DFT results

PET-OMAD-S+D3(BJ) (machine-learned potential) gives zinc gallium sulfide (space group R$\bar{3}$m, no. 166) a volume of 19 Å³ per atom. SevenNet-0 (machine-learned potential) gives CaSc$_{2}$CO$_{2}$ (space group I4/mmm, no. 139) a volume of 15 Å³ per atom. Measurements on V3B4 (Immm) find a volume of 8.62 Å³/atom (295 K, diffraction). PET-MAD-S 1.6 (machine-learned potential) gives V$_{3}$B$_{4}$ (space group Immm, no. 71) a volume of 8 Å³ per atom. PET-OMAD-S (machine-learned potential) gives PbSnSTe (space group R3m, no. 160) a volume of 28 Å³ per atom. GGA-PBE predicts that Sc$_{2}$GaAl (space group Cmmm, no. 65) has a volume of 19 Å³ per atom. GGA-PBE predicts that La$_{4}$ScIn$_{3}$O$_{12}$ (space group P$\bar{1}$, no. 2) has a volume of 14 Å³ per atom. RPBE predicts that Al$_{3}$In$_{3}$SbAs$_{4}$P (space group Cm, no. 8) has a volume of 28 Å³ per atom. r²SCAN gives Si$_{4}$GeC$_{2}$Sn (space group Pm, no. 6) a volume of 16 Å³ per atom. PET-OMat-S+D3(BJ) (machine-learned potential) predicts that BiVC2 (space group P63mc) has a volume of 16 Å³ per atom. MACE-MPA-0 (machine-learned potential) gives La$_{2}$YLuO$_{6}$ (space group Cm, no. 8) a volume of 15 Å³ per atom. Experiment gives InP (F-43m) a volume of 25.03 Å³/atom (diffraction). MACE-MPA-0 (machine-learned potential) gives zinc-blende InP (space group F-43m) a volume of 27 Å³ per atom. GGA-PBEsol predicts that SnSi$_{7}$ (space group Pmm2, no. 25) has a volume of 22 Å³ per atom.